Calculated properties

We ran PBE+SOC on CuZn3Sn2 (space group Pmm2) (remark: doubtful: it includes the strain energy of another functional's geometry) and found that its formation enthalpy is 0.12 eV per atom.
When SnSiO$_{4}$ (space group Cmmm) ((001) biaxial strain, ε$_{∥}$ = -1.5%, ε$_{⊥}$ = 0) is calculated with GW (G₀W₀@PBE), the calculated E$_{g}$ is 4.68 eV.
When Cr$_{2}$Sr$_{5}$SbO$_{10}$ (space group I4/mmm) is calculated with PBE+U, the cell parameter a is 5.406 Å and the unit-cell parameter c is 17.78 Å.
We ran DFT (PBEsol) on a sheet of Cs2S and found that its ionization energy is 2.29 eV.
We ran DFT (PBEsol) on cubic AlLaO$_{3}$ (biaxially strained by +0.8% in the (001) plane) (remark: without LO-TO splitting) and found that its highest optical phonon frequency at Γ is 697 1/cm.
We ran DFT (LDA) on beta-Sb$_{2}$Te$_{3}$ (space group C2/m) (remark: doubtful: it includes the strain energy of another functional's geometry) and found that its formation enthalpy is -0.06 eV per atom. Experiment gives Sb2Te3 (rhombohedral, R-3m) a formation enthalpy of -56.5 kJ/mol, or -0.117 eV/atom (298 K).
We ran DFT (PBE) on VZr$_{2}$HfN$_{4}$ (space group Pmm2) (FM ordering) and found that its calculated E$_{g}$ is 0.00 eV.
We ran PET-OMat-S (machine-learned potential) on purple plague (Al$_{2}$Au) and found that its bulk modulus B is 79 GPa.
We ran DFT (r2SCAN) on ZnSn3O4 (space group Pmm2) and found that its electron band mass is 0.47 m_e.
We ran DFT (PBEsol) on ZrGeO$_{4}$ (space group Cmmm) (P = 1.5 GPa) (remark: without LO-TO splitting) and found that its highest optical phonon frequency at Γ is 789 1/cm. In the lab, ZrGeO4 (I41/a) at ambient pressure shows a highest zone-centre phonon of 802 cm⁻¹ (powder, Raman spectroscopy).
When Li2MnCo3O8 (space group R3m) is calculated with DFT (PBEsol), the electronic DOS in a window of about ±0.4 eV centered on the Fermi energy is 0.424 states/eV per atom, the spin polarisation near the Fermi level is 73.17 % and the maximum spin magnetic moment on a single atom is 3.000 μB.
When GeSi$_{15}$ (space group P3m1) ([0001], [11$\bar{2}$0] shear strain component = +3.6%) is calculated with HSE06@PBE, the calculated E$_{g}$ is 0.85 eV.
When Sc$_{5}$YN$_{6}$ (space group Pmmm) (biaxially strained by -3% in the (001) plane) is calculated with DFT (r2SCAN), the cell parameter a is 3.136 Å, the length of lattice vector b is 4.453 Å, the unit-cell parameter c is 9.869 Å, the crystal density is 4.792 g/cm^3, the average nearest-neighbor distance ⟨d$_{NN}$⟩ is 2.224 Å and the minimum first-shell coordination distance d$_{min}$ of N is 2.219 Å.
We ran DFT (PBEsol) on TaZrSr$_{2}$O$_{6}$ (space group P4/mmm) (lattice parameters set to Ba$_{2}$ZrTaO$_{6}$ values) and found that its electronic DOS in a window of about ±0.2 eV centered on the Fermi energy is 0.195 states/eV per atom.
We ran optB88-vdW on Ga$_{2}$NAs (space group P3m1) and found that its electronic DOS in a window of about ±0.2 eV centered on the Fermi energy is 0.147 states/eV per atom.
When a 2D form of CdZnP$_{2}$S$_{6}$ is calculated with hybrid DFT (HSE06), the ionization energy is 6.90 eV.
We ran HSE06@PBE on Hg$_{3}$Mg$_{2}$STe$_{4}$ (space group Cm) (lattice parameters set to Mg$_{2}$Cd$_{3}$STe$_{4}$ values) and found that its calculated E$_{g}$ is 0.93 eV.
When PdPtRb$_{4}$C$_{4}$ (space group P$\bar{3}$m1) is calculated with PET-MAD-S 1.6 (machine-learned potential) (remark: without LO-TO splitting), the highest optical phonon frequency at Γ is 1810 1/cm.
When Pb$_{2}$SSe (space group R$\bar{3}$m) is calculated with DFT (r2SCAN), the calculated E$_{g}$ is 0.73 eV. In the lab, PbS0.5Se0.5 (alloy, Fm-3m) shows a band gap of 0.33 eV (300 K).
When VNb2CN2 (space group Immm) is calculated with DFT (PBE) (remark: doubtful), the electronic DOS in a window of about ±0.2 eV centered on the Fermi energy is 0.571 states/eV per atom.
When Bi$_{3}$Al$_{2}$Ga (space group P3m1) (lattice parameters set to GaAl$_{2}$Sb$_{3}$ values) is calculated with DFT (PBEsol), the bulk modulus B is 64 GPa.
When scheelite-type HfGeO$_{4}$ (uniaxial [100] strain of -1.5%) is calculated with WC, the calculated E$_{g}$ is 3.99 eV.
When SrBVO5 (space group P3121) is calculated with PBE+U, the maximum spin magnetic moment on a single atom is 0.000 μB.
When Al$_{2}$In (space group P$\bar{3}$m1) is calculated with PET-MAD-S 1.6 (machine-learned potential), the stiffness matrix element C44 is 7.92 GPa and the Voigt-Reuss-Hill Poisson ratio ν$_{VRH}$ is 0.418.
When Cu$_{3}$Ir (space group Cmmm) (P = 4 GPa) is calculated with vdW-DF-cx, the electronic DOS in a window of about ±0.2 eV centered on the Fermi energy is 0.544 states/eV per atom and the average Fermi velocity is 5.188 10⁵ m/s.
We ran LAK on rock-salt VN (space group Fm-3m) and found that its electronic DOS in a window of about ±0.2 eV centered on the Fermi energy is 0.850 states/eV per atom and its average Fermi velocity is 4.283 10⁵ m/s.
We ran MACE-MPA-0 (machine-learned potential) on a sheet of TaSe2 and found that its lowest zone-center optical phonon frequency (negative if imaginary) is 128.8 1/cm.
When WZrC$_{2}$ (space group P$\bar{6}$m2) is calculated with rev-vdW-DF2, the calculated E$_{g}$ is 0.00 eV.
When FePt$_{3}$ (space group Cmmm) (biaxially strained by +4.5% in the (001) plane) is calculated with TPSS, the calculated E$_{g}$ is 0.00 eV.
We ran PBE0@PBE on Al$_{2}$InN$_{3}$ (space group Cm) and found that its calculated E$_{g}$ is 3.47 eV.
We ran DFT (PBE) on NiCoGeSi (space group P2$_{1}$) and found that its formation enthalpy is -0.32 eV per atom.
When ZrWMo2Se2Te6 (space group Pm) (at 8 GPa) is calculated with rev-vdW-DF2, the calculated E$_{g}$ is 0.00 eV.